Computed values

| formula | symmetry | case | observed | method | remark | volume [Å³ per atom] |
|---|---|---|---|---|---|---|
| SrSc2ZrO6 | P-3m1 | - | - | PET-OMAD-S (machine-learned potential) | - | 13.4 |
| intermetallic Ca2AgAl7 | P-4m2 | - | - | PET-MAD-S 1.6 (machine-learned potential) | - | 20.8 |
| intermetallic Y4ZrScZn6 | C2/m | - | - | SevenNet-l3i5 (machine-learned potential) | - | 21.6 |
| intermetallic Au3Cu5 | Cmmm | +1.2% equibiaxial strain in (001) | - | EAM (force field) | - | 13.6 |
| Y2AlC | R-3m | - | - | HSE06 | - | 22.0 |
| intermetallic NbRh5 | Cmmm | -1.2% equibiaxial strain in (001) | - | PBEsol | - | 13.8 |
| intermetallic Ti2MoNi | Cmmm | - | - | PET-OMat-S (machine-learned potential) | - | 14.7 |
| ordered K0.25Rb0.75SrBi | I4mm | +3.6% equibiaxial strain in (001) | - | r2SCAN | - | 49.4 |
| strontium calcium phosphide SrCa2P2 | P-3m1 | - | - | MS2 | - | 28.6 |
| titanium manganese rhodium germanide TiMnRhGe | F-43m | - | - | r2SCAN | - | 13.1 |
| WAl5 | R32 | +3.6% uniaxial strain along [1-100] | - | OFR2 | - | 15.3 |
| intermetallic Ti4WZn3 | P4/mmm | - | - | r2SCAN | - | 15.5 |
| intermetallic BaCuZnAl | R3m | - | - | r2SCAN | - | 24.0 |
| tantalum vanadium molybdenum oxide TaV2MoO6 | R3 | external pressure of 7.5 GPa | - | SevenNet-l3i5 (machine-learned potential) | - | 11.4 |
| scandium copper gallium oxide ScCu2GaO4 | P-3m1 | - | - | PBEsol | - | 11.7 |
| rock-salt AlAs | Fm-3m | - | AlAs (F-43m): volume = 22.67 Å³/atom (diffraction) | PBEsol | - | 18.1 |
| Ca4Pt2FeNiN2 | I4/mmm | -1.6% equibiaxial strain in (001) | - | PBEsol | - | 16.4 |
| intermetallic TaZn3 | Pm-3m | - | - | vdW-DF3-opt2 | - | 14.6 |
| Ba2Mn2FeCoP4 | C222 | - | - | r2SCAN | doubtful: the cells may be in different spin or electronic states, so their differences needn't come from the stated change | 18.0 |
| InMoO4F | C2/m | uniaxial strain ε = -3% along [001] | - | PET-OMat-S (machine-learned potential) | - | 17.7 |
| La3In2Si | P-3m1 | - | - | r2SCAN | - | 28.9 |
| Mn2BiSe | C2/m | - | - | HSEsol | - | 22.1 |
| Sr2Ru4GaGeAs2 | Amm2 | - | - | PBEsol | doubtful: it relaxed to a cell whose proportions differ from the given one's by over 8% | 18.7 |
| lithium orthotantalate | C2/m | - | Li3TaO4 (C2/c): volume = 9.39 Å³/atom (diffraction) | r2SCAN | - | 9.3 |
| intermetallic NbAl | P21/m | - | - | PET-OMAD-S (machine-learned potential) | - | 16.4 |
| copper silver phosphide CuAgP | F-43m | - | - | r2SCAN+SOC | - | 16.1 |
| ordered AgScS1.5Se0.5 | C2 | +2% equibiaxial strain in (001) | - | r2SCAN | - | 25.2 |
| intermetallic HfZrCo2Cd | C2 | - | - | PET-OMat-S (machine-learned potential) | - | 16.9 |
| rhombohedral barium titanate | - | uniaxial strain ε = +0.5% along [11-20] | unstrained BaTiO3 (R3m): volume = 12.84 Å³/atom (diffraction) | rigid-ion Morse (force field) | doubtful | 12.9 |
| NbV3Ni2 | Fmm2 | - | - | r2SCAN+rVV10 | - | 13.2 |
| niobium indium carbide | R3m | - | - | HSE06 | - | 15.5 |
| ordered Sn0.5Ge0.5 | P-3m1 | external pressure of 1 GPa | - | HSE06 | - | 28.5 |